First-principles data

2H-SnS$_2$, ultrathin sheet, 4-layer slab by PBE0@PBE -> electron affinity χ 4.8 eV [experimental value: SnS2 (P-3m1): electron affinity = 4.16 eV (single crystal, 300 K, slight surface contamination, possible band bending, XPS and IPES)]
Mg4S2SeTe in P3m1, (11-20) surface, 10.5 Å film by PBE -> electron affinity χ 3.4 eV
arsenopyrite FeAsS, (010) surface plane, 11.2 Å thin film by PBE (remark: doubtful) -> electron affinity χ 4.7 eV
HfSn$_3$Se$_6$S$_2$, ultrathin sheet by PBE -> electron affinity χ 5.7 eV
BiIr2NbS8, neutral S vacancy (site 5 of 8) in a sheet, 36-atom cell by r2SCAN (remark: doubtful) -> electron affinity χ 5.8 eV
cubic CdS in F$\bar{4}$3m, (110) surface plane, 10.4 Å thin film by PW91 -> electron affinity χ 4.4 eV [experimental value: CdS (P63mc): electron affinity = 4.5 eV (n-type)]
wurtzite ZnS in P6$_3$mc, (11$\bar{2}$0) surface plane, 3.8 Å thin film by PBEsol -> electron affinity χ 3.2 eV [experimental value: ZnS (cubic, F-43m): electron affinity = 3.9 eV (298 K)]
AlN (aluminum nitride), ultrathin sheet by PBE -> electron affinity χ 2.4 eV
B$_3$NP$_2$ in Imm2, (100) surface plane, 7.5 Å thin film by PBEsol -> electron affinity χ 4.8 eV
thortveitite-type In$_2$Si$_2$O$_7$, (110) surface plane, 10.4 Å thin film by LDA -> electron affinity χ 5.4 eV
WSeTe, ultrathin sheet by PBEsol -> electron affinity χ 3.4 eV
BeSnP2 in I-42d, (110) surface, 5.7 Å film by PBE -> electron affinity χ 5.0 eV
ZnSiN$_2$ in P3m1, (11$\bar{2}$0) surface plane, 4.6 Å thin film by HSE06@PBE -> electron affinity χ 4.1 eV
InGa$_2$As$_3$ (indium gallium arsenide) in Imm2, (010) surface plane, 18.7 Å thin film by WC -> electron affinity χ 4.3 eV
alpha-Sn in Fd$\bar{3}$m, (110) surface plane, H-terminated 4.7 Å slab by r2SCAN+rVV10 -> electron affinity χ 3.6 eV
zinc-blende InP, (110) surface plane, 12.6 Å thin film by HSE06@PBE -> electron affinity χ 4.0 eV [experimental value: electron affinity = 4.4 eV ((110) face, derived from the photoelectric threshold)]
ordered PbSe$_{0.8}$Te$_{0.2}$ in C2/m, (100) surface plane, 12.6 Å thin film by HSE06@PBE -> electron affinity χ 3.8 eV
InGaAlAs$_3$ (indium gallium aluminum arsenide) in P3m1, (11$\bar{2}$0) surface plane, 6.2 Å thin film by HSE06 -> electron affinity χ 4.6 eV
ordered GaTe$_{0.5}$Se$_{0.5}$ in P$\bar{3}$m1, ultrathin sheet, 2-layer slab by PBE+D3(BJ) -> electron affinity χ 3.9 eV
Cd$_3$ZnSe$_2$Te$_2$ in P3m1, (11$\bar{2}$0) surface plane, 4.4 Å thin film by PBE -> electron affinity χ 3.5 eV
alpha-GeSe in Pnma, sheet, 2 layers by r2SCAN -> electron affinity χ 3.5 eV [experimental value: GeSe (Pnma): electron affinity = 4.27 eV (ionisation energy less the band gap)]
Bi$_3$SbSe$_6$, ultrathin sheet by PBEsol -> electron affinity χ 5.1 eV
ordered Mg$_{0.5}$Cd$_{0.5}$Se in P3m1, (11$\bar{2}$0) surface plane, 8.6 Å thin film by PBE+D3 -> electron affinity χ 4.0 eV
LaSO in Cmce, (110) surface plane, 10.7 Å thin film by r2SCAN+D3(BJ) -> electron affinity χ 1.6 eV